Measurements on Mg2Sn (Fm-3m) find a volume of 25.73 Å³/atom (diffraction). antifluorite dimagnesium stannide (Fm-3m) was studied in PBE, where its volume equals 26.6 Å³ per atom.
Hf5Zr5Pt6 (Amm2) (+1.5% biaxial strain in the (001) plane) was studied in PBEsol, where its volume equals 19.3 Å³ per atom.
Within MACE-MPA-0 (machine-learned potential), Zn2HgSn (Cm) is found to have a formation enthalpy of 0.12 eV/atom.
CuAuBr2 (P-4m2) was studied in HSE03, where its calculated energy gap equals 1.20 eV.
ordered InSb0.25P0.75 (P-43m) (+1.6% biaxial strain in the (001) plane) was studied in GFN1-xTB (tight binding) (remark: without LO-TO splitting), where its top zone-centre optical mode equals 320 cm-1.
Within PET-OMat-S (machine-learned potential), La3Pt2 (R-3) is found to have a volume of 28.2 Å³ per atom.
ScYSi2O7 (C2) (+3% biaxial strain in the (010) plane, other dimensions held) was studied in PBEsol, where its average in-plane stress (σxx + σyy)/2 (tensile > 0) equals 10.04 GPa.
ZnMgSSe (Pmm2) (+2% uniaxial strain along [001], other dimensions held) was studied in r²SCANh, where its calculated energy gap equals 3.04 eV.
Within PBE, AlIn2Sb3 (P3m1) (+2% uniaxial strain along [11-20]) is found to have an energy relative to the unstrained structure of 2.112 meV atom⁻¹ and a uniaxial normal stress (compression negative) of 1.043 GPa.
Within SevenNet-l3i5 (machine-learned potential), aluminium nitride (Fm-3m) (+2% uniaxial strain along [111], other dimensions held) is found to have a lowest q = 0 optical phonon frequency ν_opt (minus sign if imaginary) of 354.8 cm-1.
ordered NaCl0.5Br0.5 (R-3m) (-1% biaxial strain in the (10-10) plane) was studied in PBE0@PBE, where its calculated energy gap equals 6.12 eV.
La2LuAlO6 (R-3) was studied in SevenNet-l3i5 (machine-learned potential), where its elastic stiffness c44 equals 51.82 GPa, its Poisson's ratio from the Hill-averaged bulk and shear moduli equals 0.330, its speed of sound (longitudinal, polycrystalline) equals 5.701 km/s, its transverse acoustic velocity vT in polycrystalline form equals 2.875 km/s and its Debye temperature (elastic) equals 409.1 K.
NbZrHf2O8 (P-4m2) (+0.5% biaxial strain in the (110) plane) was studied in PET-OMAD-S (machine-learned potential), where its volume equals 10.9 Å³ per atom.
Within RPBE, CdLi (Pm-3m) is found to have a calculated energy gap of 0.00 eV.
SbScSe2Te (R3m) was studied in r2SCAN (remark: doubtful), where its conduction-band effective mass equals 0.54 mₑ.
ordered W0.5Mo0.5O3 (P2_1/m) (+2% biaxial strain in the (001) plane) was studied in rev-vdW-DF2, where its energy relative to the unstrained structure equals 8.454 meV atom⁻¹ and its average in-plane stress (σxx + σyy)/2 (tensile > 0) equals 5.228 GPa.
Within WC, Au3Li (I4/mmm) (+0.75% biaxial strain in the (001) plane) is found to have a density of states within about 0.2 eV of the Fermi energy of 0.235 states/eV per atom, an average Fermi velocity of 11.04 10⁵ m/s, an energy relative to the unstrained structure of 0.768 meV atom⁻¹ and an average in-plane stress (σxx + σyy)/2 (tensile > 0) of 0.879 GPa.
In8N7As (Cm) (+1% biaxial strain in the (100) plane) was studied in PBE, where its volume equals 17.7 Å³ per atom.
When unstrained PdSr2O3 (Immm) is measured, the volume is 15.05 Å³/atom (diffraction). Within MACE-MPA-0 (machine-learned potential), PdSr2O3 (Immm) (+1.5% biaxial strain in the (100) plane) is found to have a volume of 16.0 Å³ per atom.
Al3In2AsSb4 (Imm2) (on the lattice of Ga2Al3AsSb4) was studied in PBE+D3, where its calculated Eg^dir equals 0.764 eV.
Mg3F2Br4 (I4/mmm) (-1.2% biaxial strain in the (001) plane) was studied in PBEsol, where its lattice strain perpendicular to the (001) planes equals 0.189 %.
NbTaCN (Cm) (-2.4% uniaxial strain along [010]) was studied in PBEsol, where its density of states within about 0.4 eV of the Fermi energy equals 0.379 states/eV per atom, its energy relative to the unstrained structure equals 9.985 meV atom⁻¹ and its uniaxial normal stress (compression negative) equals -12.57 GPa.
MgPbO2 (P4/nmm) was studied in MACE-MPA-0 (machine-learned potential) (remark: doubtful: it relaxed to a cell whose proportions differ from the given one's by over 8%), where its elastic stiffness c44 equals 1.11 GPa and its Poisson's ratio from the Hill-averaged bulk and shear moduli equals 0.227.
When LiNbO3 (R3c) is measured, the optical gap is 3.78 eV. ilmenite-type LN (R-3) was studied in vdW-DF-cx, where its calculated energy gap equals 3.82 eV.